With rSCAN, we obtain for NbRh₄Al₅ in P4/mmm, No. 123 a density of states N(E) averaged over approximately EF ± 0.2 eV of 0.298 states/eV per atom.
Calculations on UNi₄Zn in F4̄3m, No. 216 with r2SCAN meta-GGA yield a density of states N(E) averaged over approximately EF ± 0.2 eV of 0.918 states/eV per atom.
Calculations on La₃LuBiSb₃ in Amm2, No. 38 ((001)-plane biaxial strain: +1.5%) with HSE06 hybrid DFT yield a density of states N(E) averaged over approximately EF ± 0.2 eV of 0.070 states/eV per atom.
With r2SCAN-L, we obtain for MnCo₃ in P6₃/mmc, No. 194 ((0001)-plane biaxial strain: -1%) a density of states N(E) averaged over approximately EF ± 0.2 eV of 1.254 states/eV per atom, a degree of spin polarisation around EF of 61.82 % and a highest spin moment of any atom of 1.675 Bohr magnetons. In experiments on unstrained Co0.75Mn0.25 (alloy, Fm-3m), the ordered moment is 0.6 μB (for Co, average moment).
With r2SCAN meta-GGA, we obtain for GdZnGa in P63/mmc a density of states N(E) averaged over approximately EF ± 0.2 eV of 0.443 states/eV per atom, a degree of spin polarisation around EF of -3.29 % and a highest spin moment of any atom of 6.910 Bohr magnetons.
Calculations on GaB₃N₃As in P3m1, No. 156 with r2SCAN meta-GGA yield a density of states N(E) averaged over approximately EF ± 0.2 eV of 0.064 states/eV per atom, a G_VRH of 106.4 GPa, a polycrystalline Young's modulus (Hill) of 274.6 GPa, a second-order elastic constant C11 of 331.6 GPa, a second-order elastic constant C12 of 184.4 GPa and a second-order elastic constant C13 of 86.72 GPa.
Calculations on TaSiGe in P3₁12, No. 151 (uniaxial strain ε = -1.6% along [0001]) with optB86b-vdW yield a density of states N(E) averaged over approximately EF ± 0.2 eV of 0.338 states/eV per atom.
Calculations on Co₄Cu₃ in I4/mmm, No. 139 (uniaxial strain ε = -3% along [100]) with mBEEF yield a density of states N(E) averaged over approximately EF ± 0.2 eV of 0.632 states/eV per atom, a degree of spin polarisation around EF of -58.75 % and a highest spin moment of any atom of 1.770 Bohr magnetons.